Computed values

monoclinic Nb<sub>5</sub>O<sub>12</sub> (C2, No. 5), +0.8% equibiaxial strain in (100); PBE (remark: doubtful: the average over energy may be far from the value at the Fermi level itself, and can even change the other way); D(E) averaged from about 0.4 eV below to about 0.4 eV above E<sub>F</sub>: 0.264 states/eV per atom
orthorhombic CuS<sub>3</sub>Ta (Pnma, No. 62); PBEsol; average electron effective mass: 0.81 m_0
rhombohedral BC<sub>2</sub>Ta (R3m, No. 160); PBE; mean atomic volume: 10.5 A^3/atom
GdRu2Ge2 (I4/mmm); r²SCAN (remark: doubtful); magnetization M: 1.44 Bohr magnetons per atom [measured: saturation moment per atom = 1.4 μB (in a saturating field, 2 K, vibrating-sample magnetometry)]
orthorhombic PtSi<sub>2</sub>Zr (Pmc2<sub>1</sub>, No. 26), under uniaxial strain of +1% in the [010] direction; PET-OMAD-S (machine-learned potential); E<sub>strained</sub> − E<sub>unstrained</sub>: 0.930 meV/atom; axial stress under uniaxial loading (tensile positive): 1.856 GPa
rhombohedral O<sub>6</sub>Sb<sub>2</sub>Sn (R3, No. 146), R3 ordering, 35% unlike pairs; SevenNet-0 (machine-learned potential); formation energy from the elements: -1.30 eV/atom
orthorhombic BrClO<sub>5</sub>Pb<sub>3</sub>W (Cmcm, No. 63), -3% equibiaxial strain in (010); PBE; mean atomic volume: 19.6 A^3/atom
wurtzite SZn (P6<sub>3</sub>mc, No. 186); PBEsol; lattice parameter along the a axis: 3.783 Å; unit-cell parameter c: 6.211 Å; volumetric mass density: 4.203 g/cm3; ⟨d<sub>NN</sub>⟩: 2.320 Å; minimum first-shell distance around Zn: 2.320 Å; longest Zn–neighbour distance in the first coordination sphere: 2.324 Å [measured: a = 3.811, c = 6.234 Å (wurtzite, 300 K), density = 4.09 g/cm³ (wurtzite 2H, X-ray density)]
La2Al2I (P63/mmc); PBE; D(E) averaged from about 0.2 eV below to about 0.2 eV above E<sub>F</sub>: 0.434 states/eV per atom
hexagonal TeZn (P6<sub>3</sub>mc, No. 186), +2% equibiaxial strain in (0001); HSE06@PBE; computed electronic band gap: 1.94 eV [measured: unstrained TeZn (F-43m): band gap = 2.2 eV (approximate)]
rhombohedral CdSnTe<sub>2</sub> (R-3m, No. 166); RPBE; D(E) averaged from about 0.2 eV below to about 0.2 eV above E<sub>F</sub>: 0.240 states/eV per atom; Fermi-surface average of v<sub>F</sub>: 6.104 10⁵ m/s
orthorhombic AlAsInP (Pmm2, No. 25), under +4.5% shear between [100] and [001]; PBEsol (remark: doubtful); average electron effective mass: 0.30 m_0
rhombohedral ordered PbS<sub>0.5</sub>Se<sub>0.5</sub> (R-3m, No. 166); GW (G₀W₀@PBEsol); computed minimum vertical band gap: 0.823 eV [measured: PbS0.5Se0.5 (alloy, Fm-3m): band gap = 0.33 eV (300 K)]
Cs3K2Cl5 (P4/mmm); HSE06@PBE; computed minimum vertical band gap: 6.200 eV
Br<sub>3</sub>In, two-dimensional (2D) nanosheet; rSCAN (remark: doubtful: it includes the strain energy of another functional's geometry); formation energy from the elements: -1.15 eV/atom
tetragonal Ba<sub>2</sub>O<sub>6</sub>TaZr (P4/mmm, No. 123), external pressure of 5 GPa; CHGNet 0.3.0 (machine-learned potential); mean atomic volume: 14.2 A^3/atom